{"compound": "monoclinic Be3Hg2Se3Te2", "space_group": "Cm, no. 8", "system": "+2% uniaxial strain along [010]", "method": "HSE06", "a-axis lattice constant [Å]": 13.36, "unit-cell parameter b [Å]": 4.076, "unit-cell edge length c [Å]": 9.940, "calculated density [g/cm3]": 6.445, "mean distance to the closest neighbouring atom [Å]": 2.372, "shortest Be–neighbor distance in the first coordination shell [Å]": 2.204}
{"compound": "rhombohedral Mo3S5Se", "space_group": "R3, no. 146", "system": "on the lattice of Sn3S5Se", "method": "GW (G0W0 from r²SCAN)", "calculated minimum direct energy gap [eV]": 1.165}
{"compound": "LaCoAl4", "space_group": "Cmcm", "method": "PET-OMat-S (machine-learned potential)", "V/N [Å³ per atom]": 19, "expt.": "LaCoAl4 (Pmma): volume = 18.40 Å³/atom (diffraction)"}
{"compound": "hexagonal AlNiLa", "space_group": "P-62m, no. 189", "system": "+2.4% biaxial strain in the (0001) plane", "method": "r2SCAN", "density of states within about 0.2 eV of the Fermi energy [states/eV per atom]": 0.778, "strain energy [meV/atom]": 5.335, "avg. in-plane stress (+ = tension) [GPa]": 1.224}
{"compound": "rhombohedral HfSc2MgO6", "space_group": "R3, no. 146", "method": "HSE06", "calculated minimum direct energy gap [eV]": 6.476}
{"compound": "orthorhombic MoMg3N3", "space_group": "Cmcm, no. 63", "system": "+1.6% biaxial strain in the (001) plane, other dimensions held", "method": "r²SCAN-L", "density of states within about 0.4 eV of the Fermi energy [states/eV per atom]": 0.126, "strain energy [meV/atom]": 5.771, "avg. in-plane stress (+ = tension) [GPa]": 5.175}
{"compound": "monoclinic TiZrHf2O8", "space_group": "Pm, no. 6", "system": "+1% uniaxial strain along [001]", "method": "PBEsol", "hole effective mass m_h* harmonically averaged over directions [m₀]": 2.724, "strain energy [meV/atom]": 0.224, "uniaxial normal stress (compression negative) [GPa]": 0.421}
{"compound": "hexagonal BiSeBr", "space_group": "P6_3mc, no. 186", "method": "HSE06+D3", "calculated VBM–CBM gap [eV]": 2.0, "expt.": "BiSeBr (Pnma): optical gap = 1.5 eV (light polarised E parallel to c)"}
{"compound": "Ba2IrHgN", "space_group": "P4/mmm", "method": "MACE-MPA-0 (machine-learned potential)", "elastic modulus C44 [GPa]": 14.50, "Poisson's ratio from the Hill-averaged bulk and shear moduli": 0.295, "polycrystalline longitudinal sound velocity [km/s]": 2.864, "polycrystalline transverse sound velocity [km/s]": 1.544, "Debye temperature from elastic constants [K]": 169.2}
{"compound": "tetragonal GaCo4Mn3", "space_group": "P4/mmm, no. 123", "method": "SevenNet-l3i5 (machine-learned potential)", "wavenumber of the lowest-lying optical phonon at the Brillouin zone centre (negative if imaginary) [cm⁻¹]": 79.73}
{"compound": "Pb2CdSnS4", "space_group": "Cmmm", "method": "rMS-RPBEl", "remark": "doubtful: it includes the strain energy of another functional's geometry", "heat of formation [eV atom⁻¹]": -0.3}
{"compound": "EuSi2", "space_group": "I41/amd", "method": "PBEsol", "net magnetization [μ_B/atom]": 2.3}
{"compound": "orthorhombic Sc4Te3Se", "space_group": "Cmmm, no. 65", "method": "PET-MAD-S 1.6 (machine-learned potential)", "V/N [Å³ per atom]": 24}
{"compound": "orthorhombic SnSrO3", "space_group": "Imma, no. 74", "system": "+1.2% uniaxial strain along [010]", "method": "HSE06", "a-axis lattice constant [Å]": 5.705, "unit-cell parameter b [Å]": 8.147, "unit-cell edge length c [Å]": 5.738, "calculated density [g/cm3]": 6.335, "mean distance to the closest neighbouring atom [Å]": 2.147, "shortest Sn–neighbor distance in the first coordination shell [Å]": 2.049, "expt.": "unstrained SnSrO3 (perovskite, Pnma): density = 6.434 g/cm³ (from unit-cell volume)"}
{"compound": "rhombohedral Sc5GaInSb7", "space_group": "R3m, no. 160", "method": "r2SCAN", "hole effective mass m_h* harmonically averaged over directions [m₀]": 0.251}
{"compound": "tetragonal TaAg2LiSe4", "space_group": "I-4, no. 82", "system": "-4.5% uniaxial strain along [100], other dimensions held", "method": "HSE06", "remark": "doubtful", "hole effective mass m_h* harmonically averaged over directions [m₀]": 0.862}
{"compound": "triclinic K2Sb2SSe3", "space_group": "P1, no. 1", "system": "at 6 GPa", "method": "PBEsol", "V/N [Å³ per atom]": 24}
{"compound": "cubic Co2Ta", "space_group": "Fd-3m, no. 227", "system": "on the lattice of PuCo2", "method": "optPBE-vdW", "density of states within about 0.2 eV of the Fermi energy [states/eV per atom]": 1.508, "degree of spin polarisation around E_F [%]": -21.15, "largest atomic spin magnetic moment [μ_B]": 0.353}
{"compound": "rhombohedral BiAgTe2", "space_group": "R3m, no. 160", "method": "HSE06", "remark": "doubtful: it relaxed to a cell whose proportions differ from the given one's by over 8%", "heat of formation [eV atom⁻¹]": -0.1}
{"compound": "orthorhombic Ag2Se3", "space_group": "Immm, no. 71", "method": "PBEsol", "density of states within about 0.2 eV of the Fermi energy [states/eV per atom]": 0.364}
{"compound": "orthorhombic CCl2Se4", "space_group": "Pna2_1, no. 33", "method": "r²SCAN+D3(BJ)", "remark": "doubtful: it relaxed to a cell whose proportions differ from the given one's by over 8%", "heat of formation [eV atom⁻¹]": 0.0}
{"compound": "orthorhombic Sn2Pd3Ni5Sr4Ge6", "space_group": "Fmm2, no. 42", "method": "r2SCAN", "heat of formation [eV atom⁻¹]": -0.5}
{"compound": "cubic SnCuNi2", "space_group": "Fm-3m, no. 225", "method": "PBEsol+SOC", "density of states within about 0.2 eV of the Fermi energy [states/eV per atom]": 0.550, "average electron speed at the Fermi level [10⁵ m/s]": 6.100}
{"compound": "trigonal Ni2PbBr6", "space_group": "P-31m, no. 162", "method": "rVV10", "compression modulus [GPa]": 24}
{"compound": "monoclinic AgRu5Nb4", "space_group": "C2/m, no. 12", "method": "PBEsol", "Debye temperature from elastic constants [K]": 373.4}
{"compound": "monoclinic AlScLa2O6", "space_group": "C2/m, no. 12", "method": "SevenNet-l3i5 (machine-learned potential)", "V/N [Å³ per atom]": 12}
{"compound": "rhombohedral NiV2TiSi2", "space_group": "R-3m, no. 166", "method": "LDA", "remark": "doubtful: it includes the strain energy of another functional's geometry", "heat of formation [eV atom⁻¹]": 0.0}
{"compound": "rhombohedral MoNiF6", "space_group": "R-3, no. 148", "system": "+2.4% uniaxial strain along [0001]", "method": "r2SCAN", "net magnetization [μ_B/atom]": 0.0}
{"compound": "hexagonal GaNi2Eu", "space_group": "P6_3/mmc, no. 194", "method": "HISS", "wavenumber of the lowest-lying optical phonon at the Brillouin zone centre (negative if imaginary) [cm⁻¹]": 37.19}
{"compound": "cubic PtBa4", "space_group": "Pm-3m, no. 221", "system": "-0.75% biaxial strain in the (001) plane", "method": "PBEsol", "V/N [Å³ per atom]": 48}
{"compound": "rhombohedral Ca2NCl", "space_group": "R-3m, no. 166", "system": "+4.5% shear strain between [1-100] and [11-20]", "method": "LDA", "remark": "doubtful", "CBM effective mass [m₀]": 0.54}
{"compound": "hexagonal GaNiZr4N2", "space_group": "P-6m2, no. 187", "system": "+1.5% biaxial strain in the (0001) plane, other dimensions held", "method": "PBEsol+DMFT", "largest long-lived d-shell local moment in the paramagnetic state [μ_B]": 0.069, "largest instantaneous d-shell magnetic moment [μ_B]": 1.033, "m*/m_band": 1.048}